Computed values

cubic InSe [Fm-3m], keeping the InTe lattice by DFT (PBEsol) -> density of states within about 0.2 eV of the Fermi level 0.650 states/eV per atom, mean Fermi velocity 6.580 10⁵ m/s
galena (PbS) by r2SCAN meta-GGA -> melting point 1313 K [measured: melting point = 1114 °C (maximum melting point)]
tetragonal Sr3TiO5 [I4/mcm] by LDA+U -> volume 14.3 Å³ per atom
rhombohedral Mn2HfSnO6 [R3] by LDA+U (remark: doubtful) -> hole mass (harmonic mean over directions) 2.125 m_e
trigonal LaCrTeO6 [P-31c] by PBE+U -> volume 13.8 Å³ per atom
hexagonal AlBNAs [P-6m2] by rVV10 -> hole mass (harmonic mean over directions) 0.175 m_e
trigonal ordered WS0.75Se1.25 [P3m1], under uniaxial strain of +0.75% in the [0001] direction by DFT-LDA -> calculated band gap 0.71 eV
orthorhombic BaPbZr2O6 [Amm2], at a pressure of 6 GPa by r2SCAN meta-GGA -> calculated band gap 4.06 eV
tetragonal WReO6 [P4/mmm], at a pressure of 3 GPa by DFT (PBE) -> density of states at the Fermi level 0.171 states/eV per atom
rhombohedral ordered Sn1.5Ge1.5N4 [R-3m] by DFT (PBE) -> elastic Debye temperature 609.0 K
Al3AgSn [Cm], at 5 GPa by DFT (PBE) -> density of states within about 0.2 eV of the Fermi level 0.379 states/eV per atom
monoclinic InGaScAlSe6 [Cm] by DFT (PBE) -> density 4.982 g/cm³, mean distance to the nearest neighbour 2.546 Å, lattice constant a 17.90 Å, lattice constant b 3.879 Å, lattice constant c 7.369 Å, β of the conventional cell 107.9 °
trigonal ordered In0.25Ga0.75Te0.5Se0.5 [P3m1] by PET-OMat-S+D3(BJ) (machine-learned potential) -> bulk modulus 28 GPa
B20 NiSi by DFT (PBEsol) -> volume 11.2 Å³ per atom [measured: NiSi (Pnma): volume = 12.15 Å³/atom (diffraction)]
Cd3SeTe2 [Imm2], +1.5% biaxial strain in the (010) plane, other dimensions held by r2SCAN+rVV10 -> hole mass (harmonic mean over directions) 0.208 m_e, energy relative to the unstrained cell 3.907 meV/atom, mean in-plane stress, positive in tension 1.454 GPa
CuPt-ordered GaP0.5As0.5, under uniaxial strain of -1.5% in the [0001] direction by DFT (PBE) (remark: without LO-TO splitting) -> top optical phonon 346 cm⁻¹